Compound  Symmetry  Case  experiment  Functional  Remark  Result
Mg2SiGePSb3  P1  -  -  DFT-PBEsol  doubtful  total (electronic + ionic) dielectric constant 16.2
SiSe2F5  C2/m  -  -  r2SCAN+D3(BJ)  -  minimum first-shell distance around Se 2.347 angstrom; distance from selenium to the furthest atom in its first coordination sphere 2.691 angstrom
GaAl2B2P5  Imm2  on the lattice of GaAl2B2As5  -  HSE12  -  calculated electronic band gap 1.77 eV
YRh2GeAs  I4mm  -  -  MACE-MPA-0 (machine-learned potential)  without LO-TO splitting  highest phonon wavenumber at q = 0 (without LO–TO splitting) 255 cm⁻¹
orthorhombic TiTa2Mo intermetallic  Immm, No. 71  -  -  DFT-r2SCAN  -  electronic density of states near the Fermi level (within about 0.4 eV) 1.100 states/eV per atom
tetragonal Bi2 O2 Se1  I4/mmm, No. 139  -  a = 3.886, c = 12.207 Å (high-resolution X-ray diffraction)  DFT-r2SCAN  -  lattice parameter a 3.893 angstrom; length of lattice vector c 12.29 angstrom; ρ 9.437 g cm⁻³; ⟨dNN⟩ 2.513 angstrom
Ba2SrMnReO8  R3m  -  -  DFT-r2SCAN  -  average volume per atom 15.9 Å^3/atom
monoclinic Au2 Li1 Na1 Pb2 Te4  P2, No. 3  -  -  DFT-r2SCAN  -  average electronic part of the relative permittivity 10.45; orientationally averaged refractive index in the long-wavelength limit 3.232
orthorhombic tantalum oxide Ta2O5  Cmmm, No. 65  -  Ta2O5 (Amm2): band gap = 4.0 eV (powder, diffuse reflectance)  B3PW91  -  calculated minimum direct band gap 4.450 eV
trigonal Ga2 In2 S3 Se1  P3m1, No. 156  -  -  HSE06+D3  -  average volume per atom 25.1 Å^3/atom
tetragonal Be1 Ge2 N4 Zn1  I-4, No. 82  -  -  DFT (LDA)  -  calculated electronic band gap 2.54 eV
tetragonal MnNiCu2 intermetallic  I4/mmm, No. 139  cell parameters taken from MnPtCu2  -  DFT-HSE06  -  electronic density of states near the Fermi level (within about 0.2 eV) 0.257 states/eV per atom; spin polarization ratio near the Fermi energy -6.42 %; largest local spin magnetic moment μ_spin 4.299 Bohr magnetons